formula, symmetry, case, functional, remark, result, lab value
HOScSe, "P21/m, monoclinic", -, r²SCAN, -, direction-averaged hole mass mh (harmonic mean) 0.665 m₀, -
Nb6IrPt, Pm-3, -, WC, -, calculated bandgap 0.0 eV, -
AsNaOSr2, "P4/mmm, tetragonal", -, r²SCAN, -, calculated minimum vertical band gap 0.905 eV, -
L12 TiCo3, Pm-3m, +2.4% biaxial strain in the (110) plane, WC, -, electronic DOS in a window of about ±0.2 eV centered on the Fermi energy 1.181 states/eV per atom; average Fermi velocity 2.304 10⁵ m/s; spin polarisation near the Fermi level -73.47 %; largest single-site spin moment (m_max) 1.135 Bohr magnetons, -
AuCsTe, "Cmcm, orthorhombic", -, r²SCAN, -, effective mass of electrons 0.47 m₀, -
O2SSc2, "P-3m1, trigonal", -, r²SCAN, without LO-TO splitting, ω_max(Γ) 517 cm^-1, -
GeTe, "P3m1, trigonal", -, LDA, -, mean atomic volume 28 Å³ per atom, GeTe (Fm-3m): volume = 27.16 Å³/atom (diffraction)
AlRuTa, "I4mm, tetragonal", -, PET-MAD-S 1.6 (machine-learned potential), -, bulk modulus B 176 GPa, -
AgInY6Zn4, "I4/mmm, tetragonal", -, r2SCAN+SOC, -, mean atomic volume 24 Å³ per atom, -
CdHgSe3Zn, "Imm2, orthorhombic", -, HSE, -, calculated minimum vertical band gap 1.065 eV, -
GaMo6Si, "Pm-3, cubic", -, PET-MAD-S 1.6 (machine-learned potential), -, ΔHf -0.3 eV/atom, -
BiF2O6S2Sb, "Pm, monoclinic", -, SevenNet-0 (machine-learned potential), -, highest Gamma-point phonon wavenumber of the calculated cell 892.3 cm^-1, -
CrPt3, "Pm-3m, cubic", lattice fixed to that of CrAu3, WC, -, magnetic moment 0.8 μ_B/atom, "CrPt3 (Pm-3m): net moment = 0.63 μB/atom (from the magnetisation, on an annealed alloy)"
Zr2NbRh, P4/mmm, -, MACE-MPA-0 (machine-learned potential), without LO-TO splitting, ω_max(Γ) 191 cm^-1, -
Ag3Tl3Te5Se, Cm, -, r²SCAN, -, ΔHf -0.1 eV/atom, -
Au3CuNb4V2, "Amm2, orthorhombic", -, MGGAC, -, electronic DOS in a window of about ±0.4 eV centered on the Fermi energy 0.676 states/eV per atom, -
S4SnZn2, "I-42m, tetragonal", -, M06-SX, -, mean atomic volume 22 Å³ per atom, -
S3Sc2Y, "P-3m1, trigonal", -, GGA-PBEsol, without LO-TO splitting, ω_max(Γ) 320 cm^-1, -
CdS3TeZn3, "P3m1, trigonal", -, GGA-PBEsol, -, elastic constant C33 121.6 GPa; elastic constant C44 20.59 GPa; Poisson's ratio (Hill) 0.326; isotropic aggregate VP 4.458 km s⁻¹; transverse wave speed cT in a polycrystalline solid 2.267 km s⁻¹; Debye characteristic temperature from elastic data 267.3 K, -
CuFr2I6Mo, "Fm-3m, cubic", at a pressure of 1.5 GPa, HSE, not the ground state, calculated bandgap 1.4 eV, -
CoIn2, "I4/mcm, tetragonal", -, vdW-DF-cx, -, mean atomic volume 18 Å³ per atom, CoIn2 (Fddd): volume = 18.46 Å³/atom (diffraction)
GePt2SnZr2, "R3m, rhombohedral", lattice fixed to that of Ti2Pt2GeSn, MGGAC, -, calculated bandgap 1.2 eV, -
BeCd2Se4Zn, "R3m, rhombohedral", -, PET-MAD-S 1.6 (machine-learned potential), -, elastic constant C44 18.39 GPa; Poisson's ratio (Hill) 0.326; isotropic aggregate VP 3.984 km s⁻¹; transverse wave speed cT in a polycrystalline solid 2.023 km s⁻¹; Debye characteristic temperature from elastic data 233.2 K, -
Pd2CuZn6, P-62m, -, MACE-MPA-0 (machine-learned potential), -, polycrystalline shear modulus in the Voigt-Reuss-Hill approximation 25.96 GPa; Young's modulus (Voigt–Reuss–Hill average) 71.55 GPa; elastic constant C11 157.0 GPa; elastic constant C12 97.27 GPa; elastic constant C13 61.47 GPa; elastic constant C33 137.6 GPa, -